## HfZr5N6(010) (C2/m), 9.6 Å film
GGA-PBE results
work function: 2.67 eV

## orthorhombic FeTe2
PET-OMat-S (machine-learned potential) results
volume: 21.3 Å³ per atom
measured: volume = 21.44 Å³/atom (diffraction)

## gamma-Ni
WC results
net magnetic moment: 0.62 μB per atom
measured: saturation moment per atom = 0.62 μB (0 K)

## Ca2SnO4 (Pbam)
GGA-PBE results
volume: 13.4 Å³ per atom
measured: volume = 13.02 Å³/atom (diffraction)

## AlGa5As6(010) (Cm), 18.3 Å film
HSE06@PBE results
calculated band gap: 1.42 eV

## hexagonal close-packed Rh(10-11), 8.2 Å film
RPBE results
remark: doubtful: it includes the strain energy of another functional's geometry
surface energy: 1.80 J/m²

## Ge4SSe3 (Pmc21), two-dimensional (2D) nanosheet, 2 layers
HSE06@PBE results
remark: doubtful
ionization potential: 4.88 eV

## In4Al3GaAs4Sb4 (R3m)
PET-MAD-S 1.6 (machine-learned potential) results
formation energy: -0.34 eV per atom